DFT results

Formula; Space group; System; experiment; Functional; Remark; net magnetization [μ_B/atom]
VCrNbC3; C2, monoclinic; -; -; PBEsol; -; 0.24
Rb2VCl3F; Immm, orthorhombic; +2.4% strain applied along the [001] axis; -; LDA; not the ground state; 0.43
FeRuRhGe; F-43m, cubic; -; -; WC; -; 1.07
Mn2FeGa; F-43m; -; Mn2FeGa (tetragonal Heusler (D0_22-type), I4/mmm): saturation moment per atom = 0.1775 μB (5 K, magnetometry); rev-vdW-DF2+SOC; doubtful; 0.27
hexagonal close-packed Ni; -; -; Ni (Fm-3m): saturation moment per atom = 0.615 μB; r2SCAN; -; 0.69
Na2CoSnO4; P2/m, monoclinic; -; -; optB86b-vdW; -; 0.38
MgCd2Nd; Fm-3m, cubic; -; -; PBEsol+U; doubtful: the run may have ended in a false, metastable or unconverged electronic or spin state; 1.01
RhCuAg4; Pmmm, orthorhombic; -; -; PBEsol; -; 0.07
KScMnCl6; P312, trigonal; -; -; PBEsol; -; 0.56
Heusler TiCo2Ga; -; biaxially strained by +4.5% in the (001) plane, cell otherwise fixed; unstrained TiCo2Ga (Fm-3m): saturation moment per atom = 0.188 μB (at 4.2 or 5 K); PBEsol; -; 0.25
Cu2MnSiSe4; I-42m, tetragonal; at the lattice parameters of Cu2CdSiSe4; -; PBEsol+U+SOC; -; 0.62
CrPt3; Pm-3m; on the lattice of CrAu3; unstrained CrPt3 (Cu3Au type, Pm-3m): saturation moment per atom = 0.545 μB (0 K, ordered state); HSE06; -; 0.69
CaMn2P2; P-3m1, trigonal; -; -; LDA; -; 0.81
ScCo2Sn; Fm-3m; at 15 GPa; ScCo2Sn (Fm-3m) at ambient pressure: saturation moment per atom = 0.255 μB (at 4.2 or 5 K); LDA; -; 0.24
magnetite (Fe3O4); Fd-3m, cubic; pressurized to 10 GPa; Fe3O4 (spinel, Fd-3m) at ambient pressure: saturation moment per atom = 0.6 μB; AM05; doubtful: the run may have ended in a false, metastable or unconverged electronic or spin state; 1.61
BaMnSO; P21/m; +2% biaxial strain in the (010) plane, other dimensions held; -; r2SCAN; -; 0.00